Calculated properties

compound, space group, case, measured, theory, remark, result
Cu₄NaSe₂S₂, P3m1, -, -, SCAN, doubtful: it includes the strain energy of another functional's geometry, ΔH_mix relative to NaCu₄S₄ (P3̄m1) and NaCu₄Se₄ (P3̄m1) 10.22 meV atom⁻¹
cobalt nickel tungsten phosphide CoNiW₂P₄, P3̄m1, "neutral V_Ni, 32 atoms/cell", -, PBEsol+DMFT, -, largest long-lived d-shell local moment in the paramagnetic state 0.100 Bohr magnetons; largest instantaneous d-shell moment m_inst 1.312 Bohr magnetons
Ba-Pd-Sn compound Ba₃PdSn₃, P1̄, "neutral V_Pd, 28 atoms/cell", -, DFT-r2SCAN, doubtful: this method may have relaxed the cell to another structure than the given one, DOS near EF (about ±0.4 eV) 0.383 states/eV per atom
dimanganese boride, I4/mcm, "(1 0 1) face, 4.7 Å thick", -, DFT-r2SCAN, doubtful, vacuum work function 3.9 eV
rhombohedral NiLaO₃, -, "vanadium dopant on a Ni site, doped with 12.5% vanadium", -, DFT-r2SCAN, -, a 5.491 angstrom; c-axis lattice parameter 13.15 angstrom; mean distance between the dopant and its 6 nearest neighbours 1.871 angstrom; change in average atomic volume 1.580 %
ordered Cd₀.₇₅Zn₀.₂₅S₀.₅Se₀.₅, Cmm2, "Sb_Se, 1 in every 8 substituted", -, PET-OMat-S (machine-learned potential), -, energy of substitution 2.2 eV
Fe-Pt compound Fe₄Pt, I4/m, -, -, MACE-MPA-0 (machine-learned potential), -, mean atomic volume 13 Å^3/atom
Ba-Ga-Al-Sn compound Ba₅Ga₂Al₃Sn, P6̄m2, -, -, HSE12, -, second-order elastic constant C33 68.30 GPa; second-order elastic constant C44 23.05 GPa; Voigt-Reuss-Hill Poisson ratio ν_VRH 0.202
Fe-Co compound Fe₄Co₃, R3̄m, "(0001) face, 11.3 Å thick", -, v2-sregTM, -, vacuum work function 4.1 eV
tantalum platinum telluride TaPtTe₅, P2₁/m, "neutral Taᵢ, 28 atoms/cell", -, DFT (LDA), -, DOS near EF (about ±0.4 eV) 0.356 states/eV per atom
zirconium copper aluminum silicide Zr₃CuAl₃Si₂, P6̄2m, "(101̄0) face, 11.6 Å thick", -, DFT-PBEsol, -, DOS near EF (about ±0.2 eV) 0.542 states/eV per atom
titanium dioxide-II, Pbcn, -, "TiO2 (Pbcn): band gap 3.18 eV (powder, nanostructure, valence-loss EELS and UV-VIS diffuse reflectance)", DFT-PBEsol, -, computed VBM–CBM gap 2.6 eV
Hf2TiN3, P21/m, "Zr substituting for Hf (site 1 of 2), 25% Zr", -, N12-SX, -, DOS near EF (about ±0.4 eV) 0.282 states/eV per atom
Na4NiPdCr2F14, C2/m, -, -, DFT-r2SCAN, -, maximum local spin moment 2.397 Bohr magnetons
Mn-Co-Ni compound Mn₂CoNi, C2/m, -, -, MEAM (force field), -, bulk modulus 165 GPa
SnZnPSb, Cc, "Si_P, doped with 25% silicon", -, DFT-HSE06, -, computed largest Eg near the Fermi energy 0.460 eV; computed E_LUMO − E_HOMO 0.000 eV